{"formula": "Nb2WMo2", "sg": "R-3m", "case": "-3% biaxial strain in the (0001) plane, other dimensions held", "xc": "r2SCAN", "average DOS within approximately ±0.2 eV of the Fermi level [states/eV per atom]": 0.487, "average of the two in-plane principal stresses (tension taken as positive) [GPa]": -18.52}
{"formula": "FeB-type TiSi", "xc": "LDA", "average DOS within approximately ±0.2 eV of the Fermi level [states/eV per atom]": 0.319}
{"formula": "hexagonal intermetallic LaFeNi4", "sg": "#187", "case": "-1.2% (11-20) biaxial strain", "observed": "unstrained LaFeNi4 (alloy, P6/mmm): ordered moment = 2.11 μB (for Fe, 20 K, neutron powder diffraction)", "xc": "LDA", "average DOS within approximately ±0.2 eV of the Fermi level [states/eV per atom]": 0.977, "spin polarization near the Fermi level [%]": -57.87, "largest atomic spin magnetic moment [μB]": 2.657}
{"formula": "orthorhombic CSn2", "sg": "#74", "xc": "PBEsol", "remark": "doubtful", "average DOS within approximately ±0.2 eV of the Fermi level [states/eV per atom]": 0.402}
{"formula": "hexagonal intermetallic Co4InBi", "sg": "#187", "case": "pressurized to 6 GPa", "xc": "vdW-DF-cx", "average DOS within approximately ±0.2 eV of the Fermi level [states/eV per atom]": 1.517, "spin polarization near the Fermi level [%]": -53.10, "largest atomic spin magnetic moment [μB]": 0.955}
{"formula": "Ti3NbN4", "sg": "Cmmm", "case": "on the lattice of Zr3NbN4", "xc": "revPBE", "average DOS within approximately ±0.2 eV of the Fermi level [states/eV per atom]": 0.549}
{"formula": "monoclinic titanium aluminum silicide Ti4AlSi3", "sg": "#6", "xc": "PBEsol", "average DOS within approximately ±0.2 eV of the Fermi level [states/eV per atom]": 0.517}
{"formula": "CsCl-type RuSi", "sg": "#221", "case": "-1.5% (110) biaxial strain", "xc": "PBEsol", "average DOS within approximately ±0.2 eV of the Fermi level [states/eV per atom]": 0.109, "ΔE vs. the undeformed cell [meV per atom]": 8.402, "average of the two in-plane principal stresses (tension taken as positive) [GPa]": -7.410}
{"formula": "hexagonal NiHI", "sg": "#194", "case": "with the lattice vectors of VHI", "xc": "r2SCAN", "remark": "doubtful", "average DOS within approximately ±0.2 eV of the Fermi level [states/eV per atom]": 0.701, "spin polarization near the Fermi level [%]": -55.97}
{"formula": "Mn2PAs", "sg": "Pmn21", "case": "+3% biaxial strain in the (001) plane", "xc": "PBE", "remark": "doubtful: the average over energy may be far from the value at the Fermi level itself, and can even change the other way", "average DOS within approximately ±0.2 eV of the Fermi level [states/eV per atom]": 0.578}
{"formula": "monoclinic hafnium zirconium nickel silicide HfZrNi2Si4", "sg": "#6", "case": "+1.5% (001) biaxial strain", "xc": "PBE", "average DOS within approximately ±0.2 eV of the Fermi level [states/eV per atom]": 0.309}
{"formula": "tetragonal nickel copper nitride Ni2Cu2N", "sg": "#123", "case": "uniaxially strained by +1.6% along [110]", "xc": "r²SCAN+rVV10", "remark": "doubtful", "average DOS within approximately ±0.2 eV of the Fermi level [states/eV per atom]": 0.421, "spin polarization near the Fermi level [%]": -42.90}